Calculated properties

normal spinel MgAl2O4, -1.5% (001) biaxial strain / PET-OMAD-S+D3(BJ) (machine-learned potential) / Tr(κ_L)/3 at room temperature: 35.55 W/(m·K) / κ_lat ⊥ c at room temperature: 35.93 W/(m·K) / lattice thermal conductivity parallel to c (300 K): 34.81 W/(m·K) / Tr(κ_L)/3 at room temperature with zero isotopic mass variance: 36.02 W/(m·K); vs measured: unstrained MgAl2O4 (spinel, Fd-3m): thermal conductivity 14.6 W/(m K) (300 K), thermal conductivity 15.1 W/(m K) (ceramic), thermal conductivity 14.6 W/(m K) (298 K)
cubic SrF2 (Fm-3m) / PET-OMat-S (machine-learned potential) / Tr(κ_L)/3 at room temperature: 6.096 W/(m·K) / Tr(κ_L)/3 at room temperature with zero isotopic mass variance: 6.103 W/(m·K); vs measured: thermal conductivity 8 W/(m K) (single crystal)
CaMg2Sb2 (P-3m1), -1% biaxial strain in the (0001) plane / PET-OMat-S (machine-learned potential) / Tr(κ_L)/3 at room temperature: 4.544 W/(m·K) / κ_lat ⊥ c at room temperature: 4.542 W/(m·K) / lattice thermal conductivity parallel to c (300 K): 4.549 W/(m·K) / Tr(κ_L)/3 at room temperature with zero isotopic mass variance: 4.590 W/(m·K); vs measured: unstrained CaMg2Sb2 (P-3m1): thermal conductivity 4.55 W/(m K) (polycrystal, 295 K, laser flash)
B4PAsSb2 (I-42m) / PET-OMat-S+D3(BJ) (machine-learned potential) (remark: doubtful) / Tr(κ_L)/3 at room temperature: 157.4 W/(m·K) / κ_lat ⊥ c at room temperature: 171.4 W/(m·K) / lattice thermal conductivity parallel to c (300 K): 129.3 W/(m·K) / Tr(κ_L)/3 at room temperature with zero isotopic mass variance: 175.3 W/(m·K)
Na2Te (Fm-3m), at 1.5 GPa / PET-OMAD-S (machine-learned potential) / Tr(κ_L)/3 at room temperature: 4.378 W/(m·K) / Tr(κ_L)/3 at room temperature with zero isotopic mass variance: 4.440 W/(m·K)
GaBPSb (P3m1, No. 156) / PET-OMAD-S (machine-learned potential) (remark: doubtful) / Tr(κ_L)/3 at room temperature: 54.51 W/(m·K) / κ_lat ⊥ c at room temperature: 61.19 W/(m·K) / lattice thermal conductivity parallel to c (300 K): 41.13 W/(m·K) / Tr(κ_L)/3 at room temperature with zero isotopic mass variance: 56.92 W/(m·K)
diamond (C), -1.6% (001) biaxial strain / PET-OMAD-S (machine-learned potential) / Tr(κ_L)/3 at room temperature: 2325 W/(m·K) / κ_lat ⊥ c at room temperature: 2316 W/(m·K) / lattice thermal conductivity parallel to c (300 K): 2344 W/(m·K) / Tr(κ_L)/3 at room temperature with zero isotopic mass variance: 3070 W/(m·K); vs measured: unstrained C (diamond, Fd-3m): thermal conductivity 2000 W/(m K), thermal conductivity 2000 W/(m K) (293 K), thermal conductivity 2000 W/(m K) (type I)
rocksaline MgMoN2, +1% (0001) biaxial strain / PET-MAD-S 1.6 (machine-learned potential) / Tr(κ_L)/3 at room temperature: 44.33 W/(m·K) / κ_lat ⊥ c at room temperature: 53.73 W/(m·K) / lattice thermal conductivity parallel to c (300 K): 25.52 W/(m·K) / Tr(κ_L)/3 at room temperature with zero isotopic mass variance: 54.59 W/(m·K)
InAl2P3 (P3m1, No. 156) / PET-MAD-S 1.6+D3(BJ) (machine-learned potential) / Tr(κ_L)/3 at room temperature: 34.87 W/(m·K) / κ_lat ⊥ c at room temperature: 42.43 W/(m·K) / lattice thermal conductivity parallel to c (300 K): 19.74 W/(m·K) / Tr(κ_L)/3 at room temperature with zero isotopic mass variance: 34.94 W/(m·K)
hexagonal LiO (P6_3/mmc, No. 194) / PET-MAD-S 1.6+D3(BJ) (machine-learned potential) / Tr(κ_L)/3 at room temperature: 8.658 W/(m·K) / κ_lat ⊥ c at room temperature: 9.515 W/(m·K) / lattice thermal conductivity parallel to c (300 K): 6.945 W/(m·K) / Tr(κ_L)/3 at room temperature with zero isotopic mass variance: 8.779 W/(m·K)
zinc-blende BP (F-43m, No. 216) / PET-MAD-S 1.6 (machine-learned potential) / Tr(κ_L)/3 at room temperature: 450.2 W/(m·K) / Tr(κ_L)/3 at room temperature with zero isotopic mass variance: 496.9 W/(m·K); vs measured: thermal conductivity 4.6 W/(cm K), or 460 W/(m K) (zincblende)
InAl2As3 (P3m1, No. 156) / PET-OMat-S (machine-learned potential) / Tr(κ_L)/3 at room temperature: 19.56 W/(m·K) / κ_lat ⊥ c at room temperature: 23.19 W/(m·K) / lattice thermal conductivity parallel to c (300 K): 12.30 W/(m·K) / Tr(κ_L)/3 at room temperature with zero isotopic mass variance: 19.58 W/(m·K)
cubic BaF2 (Fm-3m), at 2 GPa / PET-OMAD-S+D3(BJ) (machine-learned potential) / Tr(κ_L)/3 at room temperature: 10.51 W/(m·K) / Tr(κ_L)/3 at room temperature with zero isotopic mass variance: 10.55 W/(m·K); vs measured: BaF2 (Fm-3m) at ambient pressure: thermal conductivity 0.109 W/(cm K) (single crystal, 305 K)
zinc-blende InP, +0.75% (001) biaxial strain / PET-OMat-S+D3(BJ) (machine-learned potential) / Tr(κ_L)/3 at room temperature: 67.28 W/(m·K) / κ_lat ⊥ c at room temperature: 66.91 W/(m·K) / lattice thermal conductivity parallel to c (300 K): 68.01 W/(m·K) / Tr(κ_L)/3 at room temperature with zero isotopic mass variance: 67.97 W/(m·K); vs measured: InP (F-43m): thermal conductivity 0.68 W/(cm K), or 68 W/(m K) (300 K, n-type); unstrained InP (F-43m): thermal conductivity 68 W/(m K) (300 K, handbook value); unstrained InP (cubic, F-43m): thermal conductivity 70 W/(m K)
wurtzite AlN (P63mc), +3% uniaxial strain along [11-20] / PET-OMAD-S (machine-learned potential) / Tr(κ_L)/3 at room temperature: 265.0 W/(m·K) / κ_lat ⊥ c at room temperature: 271.5 W/(m·K) / lattice thermal conductivity parallel to c (300 K): 252.0 W/(m·K) / Tr(κ_L)/3 at room temperature with zero isotopic mass variance: 265.3 W/(m·K); vs measured: unstrained AlN (P63mc): thermal conductivity 285 W/(m K) (295 K), thermal conductivity 180 W/(m K) (ceramic, sintered); unstrained AlN (wurtzite, P63mc): thermal conductivity 260 W/(m K)
rosiaite (PbSb2O6) / PET-MAD-S 1.6 (machine-learned potential) / Tr(κ_L)/3 at room temperature: 5.078 W/(m·K) / κ_lat ⊥ c at room temperature: 6.486 W/(m·K) / lattice thermal conductivity parallel to c (300 K): 2.263 W/(m·K) / Tr(κ_L)/3 at room temperature with zero isotopic mass variance: 5.106 W/(m·K)